Lu3BN (R-3m) by r2SCAN => formation energy per atom -0.96 eV atom⁻¹
Ba2YMgSb3 (P63/mmc), (10-15) surface by r2SCAN => γ_surf 0.66 J/m^2
TeO2 (Pbcn), wavelength: 193 by HSE06 with independent particles => optical absorption coefficient at 193 nm (HSE06 bands) 69.87 per μm, electronic contribution to the relative permittivity from HSE06 bands at the independent-particle level 3.86, Abbe value based on the HSE06 electronic structure 26.9 [experiment: TeO2 (alpha, tetragonal paratellurite, P41212): electronic permittivity 5.38 (single crystal, along c, 300 K, FT-IR reflectance)]
HfZrO (Cmmm) by r2SCAN => theoretical density 10.05 g/cm^3, signed distance to the hull of all other phases (positive above) 99 meV per atom, cohesive energy 6.82 eV atom⁻¹, Fermi-level density of states 0.41 per eV per atom
KAsP2O7 (P-1) by r2SCAN => atomic volume 15.7 Å³ per atom
V6Si4O17 (P1), temperature: 300 by r2SCAN+U => 4-phonon to total scattering rate ratio τ_4ph⁻¹/τ_tot⁻¹ for heat-carrying modes (phonon BTE, r2SCAN+U, 300 K) 15.9 %, thermal-conductivity-weighted median phonon mean free path Λ50 at 300 K (Boltzmann transport, r2SCAN with Hubbard U) 32.6 nm
LuPt2Ga2 (P-3m1), (01-11) face by r2SCAN => E_vac − EF 3.85 eV
LiSc2HfO2N2 (Pmmm) by r2SCAN => net spin moment 0.00 μ_B/atom
Hf6CN5 (C2/m), (10-1) face by r2SCAN => E_vac − EF 2.23 eV
Cs2GeO3 (Cmcm), (310) face by r2SCAN (remark: perhaps lowered by a distortion) => γ_surf 0.25 J/m^2
BaMg4SnSb2 (R-3m), temperature: 900, bands: hse06, carriers: electrons, doping: 19 by AMSET without the carriers' screening of phonons (r2SCAN's bands fitted to HSE06's, with spin-orbit coupling) => AMSET thermopower at n = 10¹⁹ cm⁻³ and T = 900 K -382 μV K⁻¹, maximum n-type power factor at 900 K (AMSET) 28.3 μW/(cm K²), peak n-type thermoelectric power factor S²σ at 900 K along the most favorable axis, from AMSET 37.6 μW/(cm K²), AMSET peak σS² along the most favourable axis divided by σS² along the least favourable axis at equal n-type doping and 900 K 3.9, peak n-type ZT at 900 K with an assumed lattice thermal conductivity 1.30
NH4Cl (R3m) by rev-vdW-DF2 => atomic volume 11.6 Å³ per atom